Calculated properties

rev-vdW-DF2 gives CdHg2ZnTe4 [Pmm2] a volume of 34.7 Å³ per atom.
r2SCAN gives tetragonal KLaRu2O6 [I-42m, tetragonal] (+1.5% biaxial strain in the (001) plane, other dimensions held) a mean distance to the nearest neighbour of 2.119 Å, a shortest distance from Ru to its first shell of neighbours of 1.995 Å and a longest distance from Ru to its first shell of neighbours of 2.013 Å.
In experiments on unstrained LiTaO3 (R3c), the band gap is 4.5 eV (UV absorption edge). HSE06@PBE predicts that ferroelectric LiTaO3 [R3c] (+1.5% uniaxial strain along [11-20], other dimensions held) has a calculated band gap of 5.57 eV.
SevenNet-0+D3(BJ) (machine-learned potential) predicts that tetragonal arsenic pentafluoride [I4/m, tetragonal] (-0.8% biaxial strain in the (001) plane) has an energy relative to the unstrained cell of 0.126 meV/atom and a mean in-plane stress, positive in tension of -0.179 GPa.
PBEsol gives tetragonal NiAl2 [I4/mmm, tetragonal] (+2.25% shear strain between [001] and [100]) a density of states within about 0.2 eV of the Fermi level of 0.263 states/eV per atom, a mean Fermi velocity of 7.917 10⁵ m/s, an energy relative to the unstrained cell of 2.343 meV/atom and a shear stress of 2.567 GPa.
optB88-vdW predicts that Pb3SnS4 [P4/mmm] (+0.8% biaxial strain in the (110) plane) has a volume of 26.9 Å³ per atom.
PBEsol gives a 2D sheet of GST124 (remark: without LO-TO splitting) a top optical phonon of 179 cm⁻¹.
Measurements on unstrained HfSiO4 (amorphous) find a band gap of 6.0 eV. HSE06@PBE predicts that cubic hafnium silicate [F-43m, cubic] (-0.75% biaxial strain in the (001) plane) has a calculated band gap of 6.37 eV.